First-principles data

Within BLYP, PdPb2 (I4/mcm) is found to have an enthalpy of formation of -0.18 eV/atom. Within revPBE, Ba2CuTeO6 (C2/m) (remark: it relaxed far from the starting structure; without LO-TO splitting) is found to have a highest optical phonon frequency at Γ of 622 1/cm. spinel mercury chromium sulfide was studied in r2SCAN0, where its net magnetic moment μ equals 0.86 μB/atom. Experiment gives it a saturation moment per atom of 0.764 μB (spinel). wurtzite zinc oxide was studied in PBE0 (remark: the highest polar mode's), where its TO phonon wavenumber at the Brillouin zone centre equals 398 1/cm. Measurements on ZnO (P63mc) find a zone-centre TO phonon of 407 cm⁻¹ (wurtzite, E1 (E perpendicular to c)). Within PBE+D3, AgCd2GaS4 (Pmn21) is found to have a lattice parameter along the a axis of 8.117 Å, a lattice parameter b of 6.902 Å and a lattice parameter c of 6.617 Å. When it is measured, a = 8.139, b = 6.939, c = 6.601 Å (on the paper's own axes). Within G0W0 from HSE06, xenotime yttrium phosphate (on the r2SCAN structure) is found to have a calculated minimum direct band gap of 9.74 eV. Experimentally, it has an optical gap of 8.55 eV (powder, 7 K, exciton peak in VUV luminescence excitation spectrum). MgO (Fm-3m) was studied in vdW-DF3-opt2, where its volume equals 9.4 Å³ per atom. Measurements on MgO (Fm-3m) find a volume of 9.35 Å³/atom (300 K, diffraction). MnPd (Pm-3m) was studied in BLYP (remark: in its own antiferromagnetic order), where its net magnetic moment μ equals 0.00 μB/atom.